Computed values

[DFT-PBEsol] Rb2NaCaF6 (Fm-3m), at 6 GPa: atomic volume = 15.3 Å³ per atom
[SOGGA] monoclinic RbK3Tl2I6 (rubidium potassium thallium iodide) (C2): atomic volume = 42.8 Å³ per atom
[DFT-r2SCAN] LaAuS2 (Pmma): atomic volume = 25.5 Å³ per atom
[r2SCAN+rVV10] rock-salt SiTe: atomic volume = 23.9 Å³ per atom
[r2SCAN+D3(BJ)] rhombohedral ZrS2 (zirconium sulfide) (R-3m), (0001)-plane biaxial strain: +2%: atomic volume = 23.6 Å³ per atom
[SevenNet-l3i5 (machine-learned potential)] orthorhombic GaS (gallium sulfide) (Pnnm): atomic volume = 23.7 Å³ per atom; vs experimental value: GaS (P63/mmc): volume 21.57 Å³/atom (diffraction)
[r2SCAN+D3(BJ)-ATM] Ti4Bi2Sb5As (Amm2): atomic volume = 21.4 Å³ per atom
[DFT (LDA)] rhombohedral CdAlSbS (R3m): atomic volume = 25.9 Å³ per atom
[rVV10] tetragonal CaMg2NP (P4/mmm): atomic volume = 16.9 Å³ per atom
[DFT-r2SCAN] Rb2H2Te (C2/c): atomic volume = 31.2 Å³ per atom
[rVV10] trigonal HfTi2S6 (hafnium titanium sulfide) (P-31m): atomic volume = 20.7 Å³ per atom
[HSE06+D3] triclinic SiAsS (P-1), uniaxial strain ε = +2.4% along [100]: atomic volume = 24.2 Å³ per atom
[DFT-PBEsol] FeB-type TiSi (Pnma), (001)-plane biaxial strain: +0.5%: atomic volume = 14.6 Å³ per atom
[PET-OMat-S (machine-learned potential)] triclinic Ta5W intermetallic (P-1): atomic volume = 17.9 Å³ per atom
[DFT-HSE06] AgZnVO4 (I-4), -0.8% biaxial strain in the (100) plane: atomic volume = 15.6 Å³ per atom
[PET-OMat-S (machine-learned potential)] Sc2PdAu (Fm-3m): atomic volume = 19.0 Å³ per atom
[PET-OMat-S (machine-learned potential)] tetragonal MgHfN2 (magnesium hafnium nitride) (I41/amd), uniaxial strain ε = +3.6% along [100]: atomic volume = 11.5 Å³ per atom
[rev-vdW-DF2] tetragonal Ta4Rh intermetallic (I4/m): atomic volume = 17.1 Å³ per atom
[r2SCAN+D3(BJ)] monoclinic BiIn2LaTe6 (bismuth indium lanthanum telluride) (Cm): atomic volume = 34.9 Å³ per atom
[DFT (LDA)] tetragonal CuHg2GaTe4 (copper mercury gallium telluride) (I-42m): atomic volume = 30.0 Å³ per atom
[SG4] Sr2Rh3Zn (R-3m): atomic volume = 18.7 Å³ per atom
[SCAN] orthorhombic ZrCd2 intermetallic (Fddd): atomic volume = 21.5 Å³ per atom
[AM05] La2TiNbGe2 (P-4m2), -1% biaxial strain in the (001) plane: atomic volume = 22.4 Å³ per atom
[MACE-MPA-0 (machine-learned potential)] Cs2LuAgBr6 (Fm-3m): atomic volume = 36.3 Å³ per atom